{"formula": "AgCuU2V2O12", "sg": "P21/c", "xc": "r2SCAN", "volume [Å³ per atom]": 17}
{"formula": "Ba2Sr4Hf3O10S2", "sg": "I4/mmm", "xc": "r2SCAN", "volume [Å³ per atom]": 17}
{"formula": "Y3Pd2", "sg": "R-3", "xc": "r2SCAN", "volume [Å³ per atom]": 25}
{"formula": "Ti16Cu11P16S8", "sg": "P-3m1", "xc": "r2SCAN", "volume [Å³ per atom]": 15}
{"formula": "Li2NiTeO6", "sg": "P-31c", "xc": "r2SCAN+rVV10", "volume [Å³ per atom]": 10}
{"formula": "Ca2PtO4", "sg": "Pbam", "xc": "r2SCAN", "volume [Å³ per atom]": 13}
{"formula": "Li2Zr3N4", "sg": "P3m1", "xc": "r2SCAN", "volume [Å³ per atom]": 11}
{"formula": "Ca2YMoO5N", "sg": "Cmc21", "xc": "r2SCAN", "volume [Å³ per atom]": 14}
{"formula": "Au3Ti8N6", "sg": "P63/mmc", "xc": "r2SCAN", "volume [Å³ per atom]": 12}
{"formula": "Hf10InGa3C6Sb", "sg": "P3m1", "xc": "PBEsol", "volume [Å³ per atom]": 16}
{"formula": "RbB4CN3", "sg": "C2/c", "xc": "r2SCAN", "volume [Å³ per atom]": 14}
{"formula": "MgWO4", "sg": "P-43m", "experiment": "MgWO4 (P2/c): volume = 10.98 Å³/atom (diffraction)", "xc": "HSE06", "volume [Å³ per atom]": 14}
{"formula": "ZnSiN2", "sg": "I-42d", "xc": "HSE06", "volume [Å³ per atom]": 10}
{"formula": "CaGd2Al4SiO12", "sg": "I41/acd", "xc": "r2SCAN", "volume [Å³ per atom]": 11}
{"formula": "TbLuBr3", "sg": "C2/m", "xc": "r2SCAN+rVV10", "volume [Å³ per atom]": 28}
{"formula": "GaTaF6", "sg": "P2/c", "xc": "r2SCAN+rVV10", "volume [Å³ per atom]": 15}
{"formula": "Cs8Zn11GeS16", "sg": "P1", "xc": "r2SCAN", "volume [Å³ per atom]": 26}
{"formula": "SrBi2Se4", "sg": "Pnma", "xc": "r2SCAN+rVV10", "volume [Å³ per atom]": 29}
{"formula": "InHf29N40", "sg": "C2/m", "xc": "r2SCAN", "volume [Å³ per atom]": 13}
{"formula": "Hf2CN", "sg": "I41/amd", "xc": "r2SCAN", "volume [Å³ per atom]": 12}
{"formula": "Tb4Zr2N5", "sg": "P-3m1", "xc": "r2SCAN", "volume [Å³ per atom]": 15}
{"formula": "Th3Te", "sg": "P4/nmm", "xc": "r2SCAN", "volume [Å³ per atom]": 33}
{"formula": "Pr3AsO6", "sg": "Cc", "xc": "r2SCAN", "volume [Å³ per atom]": 16}
{"formula": "Ru3Zn", "sg": "P-3m1", "xc": "r2SCAN", "volume [Å³ per atom]": 14}
{"formula": "Mg27Te16Se7S4", "sg": "F-43m", "xc": "r2SCAN+rVV10", "volume [Å³ per atom]": 30}
{"formula": "Ca6Au5Sb", "sg": "Immm", "xc": "r2SCAN", "volume [Å³ per atom]": 24}
{"formula": "wurtzite-derived MnGeN2", "xc": "HSE06", "volume [Å³ per atom]": 12}
{"formula": "CoSc9Al2Ta3Nb9O48", "sg": "P1", "xc": "r2SCAN", "volume [Å³ per atom]": 11}
{"formula": "Zr2Be17", "sg": "R-3m", "xc": "r2SCAN", "volume [Å³ per atom]": 9}
{"formula": "Na2Ca(O2)2", "sg": "C2/c", "xc": "r2SCAN", "volume [Å³ per atom]": 13}
{"formula": "AgCuSiSe3", "sg": "Cc", "xc": "HSE06", "volume [Å³ per atom]": 23}
{"formula": "Pd2GaGe", "sg": "P21/m", "xc": "r2SCAN", "volume [Å³ per atom]": 16}